DFT results

When Cs₂Ge₂Br₃I₃ (Pmmm, orthorhombic) (on the lattice of Cs2Sn2Br3I3) is calculated with GGA-PBEsol, the theoretical bandgap energy is 0.9 eV.

When InLiO₂ (R-3m, rhombohedral) (+0.75% uniaxial strain along [0001]) is calculated with GGA-PBE, the theoretical bandgap energy is 2.4 eV. As measured, InLiO2 (I41/amd) has an optical gap of 4.0 eV (from a Tauc plot, at an unstated temperature, by diffuse reflectance, on a powder).

We ran HSE06 on TiSi2O6 (C222) (+1.5% biaxial strain in the (001) plane) and found that its theoretical bandgap energy is 5.9 eV.

We ran rev-vdW-DF2 on Zr4GeAlC2 (P-6m2) and found that its theoretical bandgap energy is 0.0 eV.

We ran r²SCAN on FeO (P4₂/mmc, tetragonal) (on the lattice of CuO) and found that its theoretical bandgap energy is 0.0 eV.

When 3C-SiC (F-43m) (+2.25% biaxial strain in the (110) plane) is calculated with GFN1-xTB (tight binding), the theoretical bandgap energy is 1.8 eV. In experiments on unstrained SiC (3C, F-43m), the band gap is 2.36 eV (298 K).

We ran PBE0@PBE on Ba₂TeSeO₆ (Pm, monoclinic) and found that its theoretical bandgap energy is 5.2 eV.

When a 2D form of ordered WSe₁.₅S₀.₅ (+0.5% biaxial strain in its plane) is calculated with HSE06, the theoretical bandgap energy is 2.2 eV.

We ran PBE0 on K2CuSb (Cmcm) (-2% biaxial strain in the (001) plane) and found that its theoretical bandgap energy is 2.4 eV.

When AlB₃Sb₄ (P-43m, cubic) is calculated with revTPSS, the theoretical bandgap energy is 0.0 eV.

When ordered Sn₀.₅Ge₀.₅ (Pmna, orthorhombic) is calculated with rSCAN, the theoretical bandgap energy is 0.0 eV.

When AgLiB₂Ge₂ (P-3m1, trigonal) is calculated with optB88-vdW, the theoretical bandgap energy is 0.0 eV.

When a sheet of Ge2Se3S (on the lattice of Sn2Se3S) is calculated with HSE06, the theoretical bandgap energy is 0.8 eV.

When wurtzite GeC (P63mc) is calculated with r2SCAN+rVV10, the theoretical bandgap energy is 2.6 eV.

We ran HSE06@PBE on LiF (-1% uniaxial strain along [001]) and found that its theoretical bandgap energy is 11.1 eV. When unstrained LiF (rock-salt, Fm-3m) is measured, the band gap is 14.0 eV (approximate).

We ran GGA-PBE on ZrTiO4 (I-4m2) and found that its theoretical bandgap energy is 2.3 eV. When ZrTiO4 (alloy, Pbcn) is measured, the band gap is 3.65 eV (diffuse reflectance at room temperature).

We ran GGA-PBE on a 2D form of WPI (-1.5% biaxial strain in its plane) and found that its theoretical bandgap energy is 0.0 eV.

We ran LDA on ordered MgBr₁.₅I₀.₅ (P3m1, trigonal) (-1.5% uniaxial strain along [11-20]) and found that its theoretical bandgap energy is 2.7 eV.

When Ba₂RbCsCl₆ (P4/mmm, tetragonal) is calculated with PBE0@PBE, the theoretical bandgap energy is 6.6 eV.

We ran GGA-PBE on LaLi₃ (Fm-3m, cubic) and found that its theoretical bandgap energy is 0.0 eV.

When a sheet of CaCdCl4 is calculated with HSE06, the theoretical bandgap energy is 5.7 eV.

When a 2D form of TiHfS₂Se₂ (+0.5% uniaxial strain along a shortest lattice vector) is calculated with GGA-PBEsol, the theoretical bandgap energy is 0.0 eV.

We ran GGA-PBEsol on Ir₂Se₃ (Pbcn, orthorhombic) (+1.5% biaxial strain in the (001) plane) and found that its theoretical bandgap energy is 0.0 eV.

When vacancy-ordered double perovskite PdRb₂Cl₆ is calculated with GW (G0W0 from PBE), the theoretical bandgap energy is 3.6 eV.